## DyPdPtIn (R-3m)
PBE results
remark: 4f moments left out
magnetic moment per atom: 0.00 μB per atom

## Sc4RhPt6Ga6 (Im-3m)
r2SCAN results
ΔE_f: -1.07 eV/atom

## MgCr3O4 (P-43n)
HSE06 results
average volume per atom: 10.8 Å^3/atom

## KLiTiS3 (C2/c)
r2SCAN results
ΔE_f: -1.58 eV/atom

## BaFe2TeSe2 (Pm)
r2SCAN results
maximum on-site magnetic moment: 3.21 Bohr magnetons
energy gain of the FM state over the most stable alternative spin configuration: -158 meV per magnetic atom

## Heusler Co2HfAl
r2SCAN results
maximum on-site magnetic moment: 1.17 Bohr magnetons
μ_0M: 0.00 T
Fermi-level spin polarization magnitude: 0.0 %
energy gain of the FM state over the most stable alternative spin configuration: -37 meV per magnetic atom
lab value: saturation moment per atom = 0.205 μB

## Zn3CoO4 (Pmn21)
r2SCAN results
ρ: 5.62 g cm⁻³
decomposition energy (negative if stable): 32 meV atom⁻¹
cohesive energy of the solid: 4.06 eV/atom
Fermi-level density of states: 0.02 per eV per atom

## FeSeI (Cc)
r2SCAN results
maximum on-site magnetic moment: 3.41 Bohr magnetons
μ_0M: 0.00 T
energy gain of the FM state over the most stable alternative spin configuration: -473.2 meV per magnetic atom

## BiHf2NbO8 (P1)
HSE06 results
calculated E_gap: 3.91 eV

## Pb2CoTeO6 (R-3)
r2SCAN+U results
maximum on-site magnetic moment: 2.63 Bohr magnetons
μ_0M: 0.00 T
energy gain of the FM state over the most stable alternative spin configuration: -14 meV per magnetic atom
lab value: Pb2CoTeO6 (monoclinic ordered double perovskite, P21/c): ordered moment = 2.43 μB (for Co, 5 K, neutron powder diffraction)

## K2CdO2 (Ibam)
HSE06 results
calculated direct band gap: 2.66 eV

## VReF6 (P4/m)
r2SCAN+U results
calculated direct band gap: 0.56 eV